r2SCAN predicts that ordered Rb0.25Na0.75Li3GeO4 (#87) has a mean atomic volume of 10.9 A^3/atom.

r2SCAN predicts that AgGePS (#29) has a mean atomic volume of 21.5 A^3/atom.

HSE06 predicts that Pb2MgTeO6 (#225) has a mean atomic volume of 12.7 A^3/atom. As measured, it has a volume of 12.72 Å³/atom (diffraction).

r2SCAN gives Pt5InSi (#123) a mean atomic volume of 15.9 A^3/atom.

r2SCAN predicts that SrLaCu4 (#47) has a mean atomic volume of 21.3 A^3/atom.

r2SCAN gives Gd8Lu7GaO24 (#2) a mean atomic volume of 13.4 A^3/atom.

r²SCAN+D4 predicts that AsSe2 (C2/m) has a mean atomic volume of 24.1 A^3/atom.

r²SCAN+rVV10 predicts that SrGeSe2 (#26) has a mean atomic volume of 25.9 A^3/atom.

r²SCAN+rVV10 gives ordered In0.5Al0.5N (#26) a mean atomic volume of 12.7 A^3/atom.

r2SCAN gives Sm8Pd7PbSb16 (#119) a mean atomic volume of 24.6 A^3/atom.

r²SCAN+rVV10 predicts that RbCu2VS4 (#40) has a mean atomic volume of 22.1 A^3/atom. As measured, it has a volume of 22.71 Å³/atom (293 K, diffraction).

HSE06 predicts that ordered Sc1.5Al0.5N (#194) has a mean atomic volume of 14.5 A^3/atom.

r²SCAN+rVV10 gives rubidium cadmium chloride (#62) a mean atomic volume of 26.6 A^3/atom. Experiment gives RbCdCl3 (Pnma) a volume of 26.90 Å³/atom (diffraction).

r²SCAN+rVV10 predicts that Nb3GaC2 (P63/mmc) has a mean atomic volume of 13.3 A^3/atom.

r2SCAN gives Cu3Ag4 (#139) a mean atomic volume of 14.8 A^3/atom.

r2SCAN predicts that B2 ScCd (#221) has a mean atomic volume of 21.8 A^3/atom.

r2SCAN gives CsHg2Br5 (#11) a mean atomic volume of 36.7 A^3/atom. In experiments on it, the volume is 35.19 Å³/atom (diffraction).

r²SCAN+rVV10 predicts that AcSnSe3 (#14) has a mean atomic volume of 30.1 A^3/atom.

r2SCAN gives Au2Ge (#65) a mean atomic volume of 22.3 A^3/atom.

r²SCAN+rVV10 predicts that Li3Au (#225) has a mean atomic volume of 15.1 A^3/atom. Experimentally, it has a volume of 15.64 Å³/atom (diffraction).

r²SCAN+rVV10 gives TaCu (#129) a mean atomic volume of 14.8 A^3/atom.

r²SCAN+rVV10 gives rubidium carbonate (#14) a mean atomic volume of 17.2 A^3/atom. As measured, it has a volume of 17.98 Å³/atom (diffraction).

r2SCAN predicts that calcium pyroniobate (#14) has a mean atomic volume of 14.8 A^3/atom. In the lab, Ca2Nb2O7 (Pna21) shows a volume of 12.72 Å³/atom (diffraction).

r2SCAN predicts that Cd5ZnO6 (P31m) has a mean atomic volume of 15.4 A^3/atom.

r2SCAN gives WC-type niobium mononitride (#187) a mean atomic volume of 10.9 A^3/atom. In the lab, NbN (P-6m2) shows a volume of 10.44 Å³/atom (diffraction).

HSE06+D3 predicts that Cu5Ge2Se7 (#5) has a mean atomic volume of 20.5 A^3/atom.

r2SCAN predicts that Mg2Au3 (I4/mmm) has a mean atomic volume of 17.5 A^3/atom.

r2SCAN gives RbCuSn3 (#107) a mean atomic volume of 27.1 A^3/atom.

r²SCAN+D4 predicts that HfTa2Te6 (#12) has a mean atomic volume of 28.8 A^3/atom.

r2SCAN predicts that Co5Pt7 (#8) has a mean atomic volume of 13.8 A^3/atom.

r²SCANh gives Zn15SnSi8O32 (#1) a mean atomic volume of 12.6 A^3/atom.

HSE06 gives ordered Mg0.5Cd0.5Se (#115) a mean atomic volume of 27.6 A^3/atom.